{"compound": "Ru3Co2Al5", "space_group": "P2/m", "method": "r2SCAN meta-GGA", "volume [Å³ per atom]": 12.6}
{"compound": "SrPd2In", "space_group": "Pmma", "system": "+1% biaxial strain parallel to (001)", "method": "r2SCAN meta-GGA", "volume [Å³ per atom]": 23.1}
{"compound": "Be2Cd3SSe4", "space_group": "I-4m2", "method": "PET-OMat-S+D3(BJ) (machine-learned potential)", "volume [Å³ per atom]": 22.6}
{"compound": "Mo4Co3Ir3", "space_group": "P3m1", "method": "GGA-PBEsol", "volume [Å³ per atom]": 13.6}
{"compound": "NaTaF6 (sodium hexafluorotantalate)", "space_group": "R-3m", "method": "HSE06 hybrid DFT", "volume [Å³ per atom]": 16.9}
{"compound": "Nb2Mo2CN3", "space_group": "P3m1", "system": "ε_[0001] = -2.4%, uniaxial", "method": "MACE-MPA-0 (machine-learned potential)", "volume [Å³ per atom]": 10.6}
{"compound": "Fe2CuAlC", "space_group": "P4/mmm", "method": "GGA-PBEsol", "volume [Å³ per atom]": 10.5}
{"compound": "CaZrO3", "space_group": "I4/mcm", "method": "BLYP", "volume [Å³ per atom]": 13.9, "observed": "CaZrO3 (Pm-3m): volume = 12.99 Å³/atom (diffraction)"}
{"compound": "ordered Si0.5Ge0.4Sn0.1", "space_group": "Imm2", "method": "GGA-PBEsol", "volume [Å³ per atom]": 22.3}
{"compound": "GeS", "space_group": "Pmma", "method": "r2SCAN+D3(BJ)", "volume [Å³ per atom]": 26.2, "observed": "GeS (Pnma): volume = 20.48 Å³/atom (diffraction)"}
{"compound": "C8H32N4O16P4", "space_group": "I-4", "method": "SevenNet-l3i5+D3(BJ) (machine-learned potential)", "volume [Å³ per atom]": 8.9}
{"compound": "Cu2SnSb", "space_group": "P-6m2", "method": "GGA-PBEsol", "volume [Å³ per atom]": 18.6}
{"compound": "Li2HgSiS2Se2", "space_group": "Fmm2", "method": "SevenNet-0+D3(BJ) (machine-learned potential)", "volume [Å³ per atom]": 21.6}
{"compound": "NiAg2Mn2O6", "space_group": "R3", "system": "P = 2 GPa", "method": "SevenNet-0 (machine-learned potential)", "volume [Å³ per atom]": 11.8}
{"compound": "Hf2TiSSe5", "space_group": "P3m1", "system": "+0.5% biaxial strain parallel to (0001)", "method": "r2SCAN+D3(BJ)", "volume [Å³ per atom]": 23.7}
{"compound": "ordered In0.75Ga0.25As", "space_group": "I4/mmm", "system": "-0.8% biaxial strain parallel to (001)", "method": "r2SCAN meta-GGA", "volume [Å³ per atom]": 21.8}